| Crystal | Functional | Formation energy [eV/atom] | lab value |
|---|---|---|---|
| CrB-type nickel monoboride | MACE-MPA-0 (a learned potential that was trained on PBE), at its own relaxed structure and not DFT's | -0.25 | formation enthalpy -46 kJ/mol, or -0.2384 eV/atom (quoted from thermochemical reference data) |